DFT results

## TaSeS (space group Pm, #6)
BEEF-vdW results
remark: doubtful: it includes the strain energy of another functional's geometry
formation energy: -0.91 eV per atom

## Hf3Sc5As8 (space group R-3m, #166)
HSE06 results
formation energy: -1.45 eV per atom

## HfZrGe2As2 (space group P4mm)
r²SCAN results
formation energy: -0.78 eV per atom

## MoTa2Se2Te4 (space group P3m1, #156)
r²SCAN+rVV10 results
formation energy: -0.43 eV per atom

## PdIn (space group Pm-3m)
r²SCAN results
formation energy: -0.57 eV per atom
observed: formation enthalpy = -122.8 kJ/mol (powder, 320 K, liquid-tin solution calorimetry)

## WCo4Al5 (space group P4/mmm)
HSE06 results
remark: doubtful: the cells may be in different spin or electronic states, so their differences needn't come from the stated change
formation energy: -0.38 eV per atom

## Sc4Ag2TlAl (space group R-3m)
BLYP results
remark: doubtful: it includes the strain energy of another functional's geometry
formation energy: -0.32 eV per atom

## W3TiC2N2 (space group P3m1, #156)
HSE06 results
formation energy: -0.35 eV per atom

## CaMnPH (space group P63mc)
HSE06 results
remark: not the ground state; doubtful: it includes the strain energy of another functional's geometry
formation energy: -0.64 eV per atom

## Ni4Ti3Mg (space group R-3m, #166)
rMS-RPBEl results
remark: doubtful: it includes the strain energy of another functional's geometry
formation energy: -0.35 eV per atom

## Hg3Cd4Se3Te4 (space group R3m, #160)
r²SCAN results
formation energy: -0.45 eV per atom

## ordered KTa0.75Nb0.25O3 (space group Im-3m, #229)
PBEsol results
formation energy: -2.72 eV per atom

## Zn6NAsBi2 (space group Fm-3m, #225)
SCAN results
remark: doubtful: it includes the strain energy of another functional's geometry
formation energy: 0.30 eV per atom

## NbKRb2O4 (space group I-42m, #121)
vdW-DF2 results
formation energy: -2.52 eV per atom

## Si6S5 (space group C2/m, #12)
PET-OMat-S (machine-learned potential) results
formation energy: 0.05 eV per atom

## NbWGe (space group P4/nmm)
PBEsol results
formation energy: -0.18 eV per atom

## GaInS3 (space group P63/mmc, #194)
r²SCAN results
formation energy: -0.65 eV per atom

## HfSSe (space group P2, #3)
LDA results
formation energy: -1.09 eV per atom

## CuSr2O2ClBr (space group I4mm, #107)
PBEsol results
formation energy: -2.12 eV per atom

## Ga2CoTi (space group Cmcm, #63)
PET-OMat-S (machine-learned potential) results
formation energy: -0.38 eV per atom

## Bi3LiO8 (space group C2/m, #12)
AM05 results
remark: doubtful: it includes the strain energy of another functional's geometry
formation energy: -0.72 eV per atom

## CoPtNi6 (space group P-6m2)
rMS-RPBEl results
formation energy: 0.00 eV per atom

## InLiKAs (space group R3m, #160)
PBEsol results
formation energy: -0.38 eV per atom

## TiS2 (titanium disulfide) (space group P42/mnm, #136)
MACE-MPA-0 (machine-learned potential) results
formation energy: -1.17 eV per atom
observed: TiS2 (P-3m1): formation enthalpy = -400.8 kJ/mol (298.15 K)